{"compound": "NaMgF3", "space_group": "Pm-3m", "expt.": "NaMgF3 (Pnma): refractive index 1.364 (at 589 nm, 298 K, mean refractive index in sodium light); NaMgF3 (neighborite, Pnma): size of the birefringence 0.003 (at 589 nm)", "method": "r2SCAN+D3(BJ)-ATM", "frequency of the lowest Γ-point optical mode (negative values denote imaginary frequencies) [cm-1]": -36.96, "⟨ε∞⟩": 1.875, "orientationally averaged refractive index in the long-wavelength limit": 1.369, "birefringence n∥ − n⊥ relative to the optic axis": 0.000}
{"compound": "GeHfO4", "space_group": "P-42_1m, tetragonal", "method": "PBEsol", "frequency of the lowest Γ-point optical mode (negative values denote imaginary frequencies) [cm-1]": 91.22, "⟨ε∞⟩": 4.715, "orientationally averaged refractive index in the long-wavelength limit": 2.171, "birefringence n∥ − n⊥ relative to the optic axis": 0.117}
{"compound": "As2Pt", "space_group": "P-3m1, trigonal", "method": "PBE+D3(BJ)", "frequency of the lowest Γ-point optical mode (negative values denote imaginary frequencies) [cm-1]": 130.3}
{"compound": "Na2NbO6Ta", "space_group": "P4/mmm, tetragonal", "method": "r²SCAN", "frequency of the lowest Γ-point optical mode (negative values denote imaginary frequencies) [cm-1]": -163.0}
{"compound": "Al4CuRu", "space_group": "P4/nmm, tetragonal", "system": "(001) in-plane biaxial strain of -1%", "method": "PBE", "frequency of the lowest Γ-point optical mode (negative values denote imaginary frequencies) [cm-1]": 47.12}
{"compound": "C2Pd3Ru3Sc2", "space_group": "P-4m2, tetragonal", "method": "PET-OMat-S (machine-learned potential)", "frequency of the lowest Γ-point optical mode (negative values denote imaginary frequencies) [cm-1]": 64.01}
{"compound": "C2TaW", "space_group": "P4/mmm, tetragonal", "method": "PBEsol", "frequency of the lowest Γ-point optical mode (negative values denote imaginary frequencies) [cm-1]": 115.9}
{"compound": "AlAuGa", "space_group": "F-43m, cubic", "method": "r²SCAN", "frequency of the lowest Γ-point optical mode (negative values denote imaginary frequencies) [cm-1]": 158.8}
{"compound": "O4PbS", "space_group": "Pmn2_1, orthorhombic", "method": "SevenNet-0 (machine-learned potential)", "frequency of the lowest Γ-point optical mode (negative values denote imaginary frequencies) [cm-1]": 32.58}
{"compound": "cooperite (PtS)", "system": "(100) in-plane biaxial strain of -3%", "method": "rev-vdW-DF2", "frequency of the lowest Γ-point optical mode (negative values denote imaginary frequencies) [cm-1]": 105.9}
{"compound": "O8Ta3Ti", "space_group": "P2/m, monoclinic", "method": "MACE-MPA-0 (machine-learned potential)", "frequency of the lowest Γ-point optical mode (negative values denote imaginary frequencies) [cm-1]": 60.40}
{"compound": "Al2CuRh", "space_group": "P4/mmm, tetragonal", "system": "at the lattice parameters of NiCuAl2", "method": "PBEsol", "frequency of the lowest Γ-point optical mode (negative values denote imaginary frequencies) [cm-1]": 154.5}